compound	symmetry	case	functional	remark	top zone-centre optical mode [cm^-1]	measured
KH₄WNS₄	#82	-	rev-vdW-DF2	without LO-TO splitting	3083	-
Pt₇Mg	#225	-	r2SCAN	without LO-TO splitting	270	-
MgBeGe₂P₄	#82	-1% biaxial strain in the (110) plane	r2SCAN	without LO-TO splitting	531	-
V₈Pt	#139	-	MACE-MPA-0 (machine-learned potential)	without LO-TO splitting	281	-
Sr2Au2NiO2Se2	I4/mmm	on the lattice of Sr2Ag2NiO2Se2	PET-OMat-S (machine-learned potential)	without LO-TO splitting	433	-
RuAsTe	#14	-	HSE06	without LO-TO splitting	312	-
Pb4AsI5	C2/m	-	PBEsol	without LO-TO splitting	146	-
NiAs-type titanium monoselenide	#194	+2% biaxial strain in the (11-20) plane, other dimensions held	LDA	without LO-TO splitting	260	-
Pb2Si3	R-3m	-	PET-OMAD-S (machine-learned potential)	without LO-TO splitting	440	-
CdO	Fm-3m	-	PET-OMat-S (machine-learned potential)	without LO-TO splitting	232	highest zone-centre phonon 262 cm⁻¹ (rocksalt, infrared measurements)
MgTe (magnesium telluride)	#136	-	LDA	without LO-TO splitting	279	-
Ag2CuPS4	I-4	-	PET-OMAD-S (machine-learned potential)	without LO-TO splitting	468	-